Calculated properties

crystal & symmetry & case & method & result & measured \\
\hline
RbBiO2 & C2/c, no. 15 & (001) slab, 7.6 Å thick & HSE06 & ionization energy 5.0 eV & - \\
delta1-MoN & - & (11-20) slab, 4.3 Å thick & SevenNet-0 (machine-learned potential) & surface energy γ 1.6 J m-2 & - \\
monoclinic MoTe2 & - & sheet, layer count 3 & PBE+D3(BJ) & work function φ 4.5 eV & MoTe2 (1T' (monoclinic), P21/m): work function 4.5 eV (film, UPS) \\
ordered CuSe0.5Te0.5 & Pmm2, no. 25 & sheet, layer count 2 & PBE+D3(BJ) & energy of cleavage 0.6 J m-2 & - \\
IrPtSi2 & - & (100) film, ≈7-Å-thick layer with the outermost Ir substituted by Ru, indices in the ordered crystal's lattice basis & PBEsol & work function φ 4.8 eV & - \\
PbBr2 & Cmce, no. 64 & sheet, layer count 4 & rev-vdW-DF2 & E_vac − E_CBM 4.5 eV & - \\
K2SeBr6 & I4/mmm, no. 139 & - & PBE & lattice constant a 7.565 Å; lattice parameter c 10.68 Å; volumetric mass density 3.460 g/cc; nearest-neighbor distance averaged over all atoms 2.862 Å; mean bond length at the K site for 12-fold coordination 3.781 Å & - \\
MgZnSe2 & P3m1 & - & r2SCAN & theoretical lowest direct band-gap energy E_dir 2.240 eV & - \\
ordered PtGe0.5Si0.5 & Pmn21, no. 31 & - & PBEsol & lattice constant a 3.626 Å; b-axis lattice constant 5.699 Å; lattice parameter c 5.993 Å; volumetric mass density 13.16 g/cc; nearest-neighbor distance averaged over all atoms 2.455 Å; smallest interatomic separation 2.417 Å & - \\
Ga4TeSeS2 & - & sheet & HSE06@PBE & theoretical electronic band gap 2.2 eV & - \\
thorutite (ThTi2O6) & - & - & r2SCAN & smallest interatomic separation 1.855 Å & - \\
GeBiSbTe4 & R3m, no. 160 & - & LDA & formation energy per atom -0.1 eV per atom & - \\
L12 Fe3Ge & - & (111) slab, 10.5 Å thick & PBE & work function φ 4.6 eV & - \\
Nb3CN2 & P6322, no. 182 & - & PBE & atomic volume 11 Å³ per atom & - \\
alpha-quartz BeF2 & - & - & PBEsol & atomic volume 11 Å³ per atom & volume 11.21 Å³/atom (100 K, diffraction) \\
TiNbSi4 & F222, no. 22 & zinc substituting for silicon (Zn_{Si}) (14-fold site), with 4.17% zinc & PBE & density of states within about 0.4 eV of the Fermi energy 0.280 states/eV per atom & - \\